Q: What does HSE06 give for Bi2O6S [#15]?
A: The computed least direct gap is 4.48 eV, the computed band gap with spin-orbit coupling is 3.56 eV, the density is 7.59 g/cm³ and the energy above competing phases is -21 meV/atom.

Q: What does HSE06 give for In2Ti2O7 [C2/m]?
A: The computed least direct gap is 4.86 eV and the computed band gap with spin-orbit coupling is 4.86 eV.

Q: What does HSE06 give for PdSeS [P212121]?
A: The computed least direct gap is 1.54 eV and the computed band gap with spin-orbit coupling is 0.81 eV.
In experiments on PdSeS (PdS2 type), the band gap is 0.65 eV. In experiments on PdSeS (alloy, Pbca), the band gap is 0.65 eV.

Q: What does HSE06 give for Sn(SO4)2 (stannic sulfate) [#14]?
A: The computed least direct gap is 4.65 eV, the density is 3.42 g/cm³ and the energy above competing phases is 7 meV/atom.